Simulation summary

Within HSE06, AgSnZr6 in P-6m2 (remark: doubtful: it includes the strain energy of another functional's geometry) is found to have a formation energy of -0.2 eV per atom.
C15 MgZn2 in Fd-3m was studied in r²SCAN+SOC, where its formation energy equals -0.2 eV per atom. When MgZn2 (P63/mmc) is measured, the formation enthalpy is -41.4 kJ/mol (298 K, acid solution calorimetry).